{"compound": "1T-TiTe2", "space_group": "P-3m1", "method": "AM05", "a [Å]": 3.690, "c-axis length [Å]": 6.549, "measured": "a = 3.77, c = 6.49 Å (hexagonal)"}
{"compound": "antifluorite Li2S", "space_group": "Fm-3m", "method": "HSE06", "a [Å]": 5.675, "measured": "a = 5.7 Å (fluorite)"}
{"compound": "ε-tellurium(IV) iodide", "method": "vdW-DF2", "a [Å]": 17.635, "c-axis length [Å]": 12.277, "measured": "a = 16.12, c = 11.2 Å (tetragonal, X-ray diffraction)"}
{"compound": "V2GeC MAX phase", "method": "r2SCAN+D4", "remark": "the same as without the splitting, since it is a metal in r²SCAN+D4", "highest Γ phonon frequency (with NAC) [cm⁻¹]": 671}
{"compound": "ZnB12O14(OH)10", "space_group": "P21/c", "system": "on the r2SCAN+rVV10 structure", "method": "G₀W₀@HSE06", "calculated bandgap [eV]": 9.91}
{"compound": "cubic Cs2TeI6 (cesium hexaiodotellurate(IV))", "space_group": "Fm-3m, #225", "method": "PBEsol", "calculated bandgap [eV]": 1.14, "measured": "optical gap 1.52 eV (optical)"}
{"compound": "USi3", "space_group": "Pm-3m", "method": "PET-OMat (a learned potential that was trained on PBE), at its own relaxed structure and not DFT's", "mean atomic volume [Å³/atom]": 16.2, "measured": "volume 16.44 Å³/atom (diffraction)"}
{"compound": "tetragonal scheelite bismuth vanadium tetraoxide", "system": "single point on the r2SCAN geometry", "method": "DD-RSH-CAM with spin-orbit coupling", "calculated min. direct gap [eV]": 3.80}